{"compound": "rock-salt YSb", "space_group": "Fm-3m", "method": "DFT-PBE", "lattice parameter a [Å]": 6.205, "experiment": "a = 6.165 Å (diffraction)"}
{"compound": "cubic zirconia", "space_group": "Fm-3m", "method": "r2SCANh", "lattice parameter a [Å]": 5.077, "experiment": "a = 5.08 Å (fluorite)"}
{"compound": "M'-YTaO4", "space_group": "P2/c", "method": "PBE0", "lattice parameter a [Å]": 5.110, "unit cell dimension b [Å]": 5.473, "unit-cell parameter c [Å]": 5.292, "β [°]": 96.47, "experiment": "a = 5.11, c = 5.292 Å (XRD, on the paper's own axes)"}
{"compound": "Pb7Bi4Se13", "space_group": "C2/m", "method": "optB86b-vdW", "lattice parameter a [Å]": 14.149, "unit cell dimension b [Å]": 4.242, "unit-cell parameter c [Å]": 23.667, "β [°]": 96.79, "experiment": "a = 13.991, b = 4.262, c = 23.432 Å (300 K, on the paper's own axes)"}